Calculated properties

PBEsol+SOC gives Al substituting for Mg (site 2 of 2) in Mg5Zn3O8 in I4/mmm (1 in 10) a computed widest gap near the Fermi level of 1.615 eV and a computed gap between filled and empty levels of 0.000 eV.
DFT-PBEsol predicts that a neutral Se monovacancy (V_Se) (site 5 of 5) in Cs2PSe5 in P-1 (32-atom cell) has a computed widest gap near the Fermi level of 1.269 eV and a computed gap between filled and empty levels of 1.269 eV.
DFT-HSE06 gives the (10-11) surface of Ag2Pt3 in R-3m (4.8 Å film) a work function of 5.2 eV.
DFT-PBEsol gives a neutral Ga-on-P antisite in Ga4PAsSb2 in Pmm2 (32-atom cell, from the pure elements) a defect formation energy of 1.3 eV.
SevenNet-l3i5 (machine-learned potential) predicts that Co4GeHf2Si3 in Amm2 has a bulk modulus of 183 GPa.
DFT-PBEsol predicts that the (010) surface of Ca5O6Sr in C2/m (10.3 Å film) has an electron affinity of 1.4 eV.
DFT-r2SCAN predicts that the (10-10) surface of AsMnNb in P-62m (22.3 Å film) (remark: not the ground state) has a net moment of 1.1 μB/atom.
DFT-r2SCAN gives rock-salt MnS a bulk modulus of 76 GPa. Experimentally, MnS (Fm-3m) has a bulk modulus of 74 GPa (powder, X-ray diffraction in a diamond anvil cell).
rev-vdW-DF2 gives Mo2NbW4 in Fmm2 a computed band gap of 0.0 eV.
DFT-r2SCAN predicts that the (010) surface of C2KRb in Pnma (5.7 Å film) has a surface energy of 0.3 J/m2.
DFT-r2SCAN predicts that the (001) surface of Ca8Mg2Rh in C2/m (6.7 Å film) has a density of states within about 0.2 eV of the Fermi level of 0.954 states/eV per atom.
DFT-r2SCAN predicts that FeNi2Pt in I-4m2 has a bulk modulus of 214 GPa.
DFT-r2SCAN gives a neutral Si vacancy in Cs2ZnSi in Cmcm (32-atom cell) a net spin moment of the cell of 2 μB and a largest spin moment on one atom of 0.066 μB.
DFT (LDA) gives the (11-20) surface of BiCsSTe in R3m (10.9 Å film) an ionization energy of 4.0 eV.
DFT-HSE06 predicts that As4Pd2Sr in I4/mmm has an elastic Debye temperature of 213.0 K.
DFT-PBEsol predicts that the (11-20) surface of Rh2Ru in P-3m1 (5.3 Å film) (remark: doubtful) has a density of states within about 0.2 eV of the Fermi level of 1.703 states/eV per atom.
SevenNet-l3i5 (machine-learned potential) predicts that FeGaHfRu in F-43m (remark: without LO-TO splitting) has a top optical phonon of 164 cm-1.
DFT-HSE06 gives Cl2I2Na2Sn in Cmmm a volume of 33 Å³/atom.
DFT-r2SCAN predicts that the (100) surface of RbAuS2 in Cmcm (8.5 Å film) has an electron affinity of 3.9 eV.
DFT-HSE06 gives Cs4Pd2Se3Te in Pm a mean distance from Te to its 2 nearest neighbours of 2.610 Å and a mean distance from Se to its 2 nearest neighbours of 2.521 Å.
DFT (LDA) gives the (010) surface of La6BiSe5 in C2/m (13.0 Å film) a work function of 2.7 eV.
HSEsol gives InO2Sb in R-3m a computed band gap of 0.0 eV.
DFT-PBEsol gives B4AsP3 in P-43m an onset of strong absorption (10 per μm) of 3.421 eV, a reflectance at 589 nm of 29.30 %, a refractive index at 589 nm of 3.360, an extinction coefficient at 589 nm of 0.023, a refractive index at 193 nm of 2.458 and an extinction coefficient at 193 nm of 3.832.
HISS+SOC gives substitutional Se on the Te site (Se_Te) in a sheet of Te2W (7.14% Se) (remark: doubtful) an electron affinity of 3.6 eV.